Formula & Symmetry & Theory & Remark & Result & experiment \\
\hline
manganese tetraphosphide & C2/c, No. 15 & r2SCAN & - & average volume per atom 15 Å³ per atom & MnP4 (P-1): volume 14.61 Å³/atom (diffraction) \\
Mg$_4$KAsP$_2$ & P4/mmm, No. 123 & HSE06 & - & computed smallest direct gap 2.11 eV; computed band gap in the presence of spin-orbit coupling 1.70 eV & - \\
Ru$_5$MoSi$_4$ & P4/mmm, No. 123 & r2SCAN & - & formation energy per atom -0.5 eV atom⁻¹ & - \\
NpLiNaO$_4$ & Imma, No. 74 & r2SCAN & - & electron DOS mass m$_{de}$ 12 m_e; effective density of states in the conduction band at room temperature 9.9e+20 cm⁻³; energy separation to the next conduction band of the same spin 0.00 eV; density-of-states mass m$_d$* for holes 40 m_e; effective density of states for holes at room temperature 6.3e+21 cm⁻³; spacing between the uppermost valence band and the next one of like spin 0.00 eV & - \\
MoTi$_3$N$_4$ & Pm$\bar{3}$m, No. 221 & r2SCAN & - & ε$_2$^inter(0.5 eV) 71; ε$_2$^inter(0.75 eV) 34; ε$_2$^inter(1 eV) 23; ε$_2$^inter(1.25 eV) 18; ε$_2$^inter(1.5 eV) 9.8; ε$_2$^inter(2 eV) 5.2 & - \\
ordered Zr$_{0.5}$Ti$_{0.5}$Sb & P2$_1$, No. 4 & r2SCAN & - & formation energy per atom -0.6 eV atom⁻¹ & - \\
Ga$_4$Zn$_3$Ca$_2$Si & P$\bar{4}$m2, No. 115 & r2SCAN & - & mass per unit volume 5.20 g/cm3 & - \\
Al(SO4)(OH)·3H2O & P-1 & r2SCAN+rVV10 shifted to the HSE06 gap & - & photon energy hν at the 1 per micron onset of direct absorption 8.75 eV; computed energy difference ΔE (absorption onset minus band gap) 1.10 eV; photon energy hν at the 10 per micron onset of direct absorption 9.46 eV; optical absorption coefficient for vertical transitions at a wavelength of 589 nm 0.00 per μm; maximum theoretical PV efficiency for a 0.5-micrometer-thick absorber (direct absorption only) 0.0 % & - \\
YPt6In & P4/mmm & r2SCAN & metallic, and in good metals electrons carry most of the heat & B/G ratio 2.83; compressional wave velocity 4.16 km/s; transverse elastic wave velocity v$_t$ 2.04 km/s; average sound velocity 2.29 km/s; Debye characteristic temperature 267 K; κ$_{ph}$,min 0.70 W m⁻¹ K⁻¹ & - \\
TlRb$_2$TeSe & P2$_1$/m, No. 11 & r2SCAN+rVV10 & - & intensity reflection coefficient at 450 nm 23 %; intensity reflection coefficient at 550 nm 17 %; intensity reflection coefficient at 633 nm 16 %; intensity reflection coefficient at 650 nm 15 % & - \\
IrRh$_2$Mg$_8$ & C2/m, No. 12 & r2SCAN & - & second-order elastic constant C$_{11}$ 131 GPa; second-order elastic constant C$_{12}$ 48.7 GPa; second-order elastic constant C$_{13}$ 31.0 GPa; second-order elastic constant C$_{22}$ 140 GPa; second-order elastic constant C$_{23}$ 53.6 GPa; second-order elastic constant C$_{33}$ 168 GPa & - \\
Ca4Bi2O & P21/m & r2SCAN+rVV10 shifted to the HSE06 gap & - & n (λ = 589 nm, E nearly ⊥ ab) 3.73; RI at 589 nm (along b) 3.72; refractive index at 589 nm for light polarized at 6° to a 4.08 & - \\
HfNp$_3$Rb$_2$O$_{12}$ & R$\bar{3}$m, No. 166 & r2SCAN & - & electron effective mass in the ab plane 2.1 m_e & - \\
Ag$_2$HoGdO$_4$ & P$\bar{3}$m1, No. 164 & r2SCAN shifted to the HSE06 gap & - & n(E ⊥ c) at 589 nm 2.20; index of refraction for c-polarized light (589 nm) 2.11 & - \\
Sn$_2$ZnSr & P2$_1$/m, No. 11 & r2SCAN & - & Zn quadrupolar coupling magnitude 7.71 MHz; highest nuclear quadrupole resonance frequency of zinc 2.10 MHz & - \\
C$_{18}$H$_{15}$FO & Pc, No. 7 & r2SCAN+rVV10 & - & second-order elastic constant C$_{44}$ 7.0 GPa; second-order elastic constant C$_{55}$ 7.1 GPa; second-order elastic constant C$_{66}$ 7.1 GPa; second-order elastic constant C$_{15}$ -2.4 GPa; second-order elastic constant C$_{25}$ -1.3 GPa; second-order elastic constant C$_{35}$ -4.9 GPa & - \\
La2MnTiO6 & P21/c & r2SCAN+U & - & hole eff. mass (c direction) 5.5 m_e; effective hole mass parallel to b 11 m_e & - \\
Ca$_{10}$V$_3$O$_{24}$P$_3$F$_2$ & P$\bar{6}$, No. 174 & r2SCAN & - & average volume of calcium atoms by Bader partitioning 11.9 Å3; average volume of vanadium atoms by Bader partitioning 7.3 Å3; average volume of phosphorus atoms by Bader partitioning 2.8 Å3; average volume of oxygen atoms by Bader partitioning 15.1 Å3; average volume of fluorine atoms by Bader partitioning 17.8 Å3 & - \\
Co$_3$FeHf$_2$ & R$\bar{3}$m, No. 166 & r2SCAN + SOC & - & anisotropy constant K -0.99 MJ/m³; E$_{MCA}$ -0.13 meV per magnetic atom; spin-only saturation magnetization μ₀M_s 0.73 T & - \\
PtNaPS$_4$ & I4/mcm, No. 140 & r2SCAN & - & average volume per atom 24 Å³ per atom & - \\
Na2HgPuO6 & Pnnm & r2SCAN & - & Pu–O nearest-neighbor distance 1.86 Å; Hg–O nearest-neighbor distance 1.95 Å; Na–O nearest-neighbor distance 2.34 Å & - \\
C$_7$H$_{19}$Cl$_2$IrOP$_2$ & Pc, No. 7 & r2SCAN+rVV10 & - & iridium 5d occupation number per atom 7.6; occupied Ir 5d band centre relative to the VBM -2.50 eV; hydrogen 1s occupation number per atom 0.6; occupied H 1s band centre relative to the VBM -4.49 eV; carbon 2p occupation number per atom 3.3; occupied C 2p band centre relative to the VBM -4.56 eV & - \\
InIrLa$_3$ & Cmmm, No. 65 & r2SCAN & - & unscreened plasma frequency 2.49 eV; √⟨v_F²⟩ 3.63 ×10⁵ m/s; ρλ 30.6 ×10⁻¹⁶ Ω m²; ħω_p,min 1.81 eV; largest principal value of ω$_p$ 2.95 eV; product of resistivity and electron mean free path along the most favourable axis 21.6 ×10⁻¹⁶ Ω m² & - \\
Mo$_5$VNb$_4$ & P4/mmm, No. 123 & r2SCAN & metallic, and in good metals electrons carry most of the heat & B/G ratio 3.23; compressional wave velocity 5.91 km/s; transverse elastic wave velocity v$_t$ 2.76 km/s; average sound velocity 3.11 km/s; Debye characteristic temperature 366 K; κ$_{ph}$,min 0.99 W m⁻¹ K⁻¹ & - \\